Computed values

Task: estimate the PBE+D3(BJ) result for As2Se3 (#14).
Answer: a-axis length 4.056 angstrom, lattice parameter b 9.677 angstrom, lattice constant c 12.81 angstrom, density ρ 5.368 g/cm³, average nearest-neighbour interatomic distance 2.441 angstrom and β (conventional cell) 107.9 deg
When it is measured, a = 4.284 Å (X-ray diffraction, on the paper's own axes) and the density is 4.85 g/cm³ (monoclinic, single crystal, 293 K).

Q: What does DFT (PBEsol) give for the point defect Ge_{Sb} in GaSb (6.25% Ge doping)?
A: The a-axis length is 6.079 angstrom, the average bond length at the dopant site (4 nearest neighbors) is 2.451 angstrom and the relative variation of the volume per atom is -1.596 %.

Task: estimate the r2SCAN meta-GGA result for BaAlGe (#187).
Answer: a-axis length 4.349 angstrom, lattice constant c 5.202 angstrom, density ρ 4.617 g/cm³, average nearest-neighbour interatomic distance 2.879 angstrom and average distance from Ge to its 3 nearest neighbors 2.511 angstrom
In experiments on it, a = 4.351, c = 5.14 Å (experimental lattice constant quoted from Evans et al.).

Task: estimate the rev-vdW-DF2 result for VSeTe (#164).
Answer: a-axis length 3.452 angstrom, lattice constant c 13.24 angstrom, density ρ 6.259 g/cm³, average nearest-neighbour interatomic distance 2.562 angstrom and mean layer spacing 6.621 angstrom

Task: estimate the DFT (PBEsol) result for Ni2AgTe4 (#227).
Answer: a-axis length 10.99 angstrom, density ρ 7.361 g/cm³, average nearest-neighbour interatomic distance 2.598 angstrom and average distance from Ag to its 4 nearest neighbors 2.685 angstrom

Task: estimate the DFT (PBEsol) result for the point defect Sn_{Al} in CuPt-type In0.5Al0.5P (14.3% Sn doping).
Answer: a-axis length 4.047 angstrom, lattice constant c 19.60 angstrom, average bond length at the dopant site (4 nearest neighbors) 2.618 angstrom and relative variation of the volume per atom 2.046 %

Task: estimate the DFT (PBEsol) result for TiVCu3In3 (P4mm).
Answer: a-axis length 4.252 angstrom and lattice constant c 7.066 angstrom

Q: What does DFT (PBEsol) give for Au2PbP2 (#63)?
A: The a-axis length is 3.244 angstrom, the lattice parameter b is 11.37 angstrom and the lattice constant c is 11.19 angstrom.
Measurements on Au2PbP2 (Cmcm) find a = 3.236, b = 11.371, c = 11.218 Å (X-ray diffraction, on the paper's own axes).

Task: estimate the r2SCAN+D3(BJ) result for SiS2 (#137).
Answer: a-axis length 3.355 angstrom, lattice constant c 11.03 angstrom, density ρ 2.466 g/cm³, average nearest-neighbour interatomic distance 2.145 angstrom and mean layer spacing 5.515 angstrom
Experiment gives SiS2 (Ibam) a density of 2020 kg/m³ (298 K).

Task: estimate the DFT (PBEsol) result for ordered BaHf0.5Zr0.5O3 (#225).
Answer: a-axis length 8.330 angstrom

Task: estimate the DFT (PBE) result for Hf4ZrN5 (Immm).
Answer: a-axis length 3.217 angstrom, lattice parameter b 4.553 angstrom, lattice constant c 16.13 angstrom, density ρ 12.31 g/cm³, average nearest-neighbour interatomic distance 2.262 angstrom and shortest interatomic distance 2.246 angstrom

Task: estimate the DFT (PBEsol) result for the point defect Pb_{Li} in LiVO3 (#148) (12.5% Pb doping).
Answer: a-axis length 4.956 angstrom, lattice constant c 14.49 angstrom, average bond length at the dopant site (6 nearest neighbors) 2.380 angstrom and relative variation of the volume per atom 6.968 %

Q: What does PBE+D3(BJ) give for CdHgPCl (#160)?
A: The a-axis length is 4.305 angstrom, the lattice constant c is 20.99 angstrom, the density ρ is 5.609 g/cm³, the average nearest-neighbour interatomic distance is 2.547 angstrom and the mean layer spacing is 6.998 angstrom.

Task: estimate the DFT (PBE) result for BeFeNi2 (P4/mmm).
Answer: a-axis length 2.531 angstrom, lattice constant c 6.305 angstrom, density ρ 7.490 g/cm³, average nearest-neighbour interatomic distance 2.323 angstrom and shortest interatomic distance 2.256 angstrom

Task: estimate the r2SCAN meta-GGA result for Sb substituting for Ge in rutile GeO2 (P42/mnm) (1 in 8).
Answer: a-axis length 4.489 angstrom, lattice constant c 2.945 angstrom, average bond length at the dopant site (6 nearest neighbors) 2.015 angstrom and relative variation of the volume per atom 5.847 %

Q: What does rev-vdW-DF2 give for the point defect Cl_{Se} (site 1 of 4) in Bi3TeSe2 (#156) (25% Cl doping)?
A: The a-axis length is 4.405 angstrom, the lattice constant c is 22.77 angstrom, the average bond length at the dopant site (3 nearest neighbors) is 2.968 angstrom and the relative variation of the volume per atom is 1.381 %.

Q: What does r2SCAN meta-GGA give for the point defect Al_{Zn} (site 1 of 5) in MgZn5O6 (#8) (sublattice concentration 1/15)?
A: The a-axis length is 11.82 angstrom, the lattice parameter b is 3.243 angstrom, the lattice constant c is 7.643 angstrom, the average bond length at the dopant site (4 nearest neighbors) is 1.794 angstrom and the relative variation of the volume per atom is 0.015 %.

Q: What does DFT (PBEsol) give for the point defect O_{N} (site 1 of 2) in β-Cr2N (#162) (sublattice concentration 1/9)?
A: The a-axis length is 4.721 angstrom, the lattice constant c is 4.361 angstrom, the average bond length at the dopant site (6 nearest neighbors) is 1.916 angstrom and the relative variation of the volume per atom is 0.130 %.

Task: estimate the DFT (PBEsol) result for the point defect Zr_{La} in LaIr3Ge2 (#191) (sublattice concentration 1/6).
Answer: a-axis length 5.590 angstrom, lattice constant c 3.826 angstrom, average bond length at the dopant site (20 nearest neighbors) 3.366 angstrom and relative variation of the volume per atom -0.777 %

Q: What does DFT (PBE) give for the point defect In_{Fe} in Cu2FeGeS4 (#42) (sublattice concentration 1/4)?
A: The a-axis length is 7.620 angstrom, the lattice parameter b is 7.615 angstrom, the lattice constant c is 10.70 angstrom, the average bond length at the dopant site (4 nearest neighbors) is 2.506 angstrom and the relative variation of the volume per atom is 2.633 %.

Q: What does DFT (PBEsol) give for Cd substituting for Li in LiBiHf2O6 (R3) (1 in 4)?
A: The a-axis length is 5.609 angstrom, the lattice constant c is 14.08 angstrom, the average bond length at the dopant site (6 nearest neighbors) is 2.390 angstrom and the relative variation of the volume per atom is 0.192 %.

Task: estimate the r2SCAN meta-GGA result for the point defect B_{Al} in L10 TiAl (25% B doping).
Answer: a-axis length 2.738 angstrom, lattice constant c 3.926 angstrom, average bond length at the dopant site (12 nearest neighbors) 2.751 angstrom and relative variation of the volume per atom -8.405 %

Task: estimate the DFT (PBEsol) result for HfZr3Ti2N6 (P-3m1).
Answer: a-axis length 3.139 angstrom and lattice constant c 15.35 angstrom

Task: estimate the DFT (PBEsol) result for the point defect C_{Ge} (site 4 of 4) in ordered Si0.5Ge0.5 (#1) (sublattice concentration 1/16).
Answer: a-axis length 3.873 angstrom, lattice parameter b 6.702 angstrom, lattice constant c 6.712 angstrom, average bond length at the dopant site (4 nearest neighbors) 2.012 angstrom and relative variation of the volume per atom -4.214 %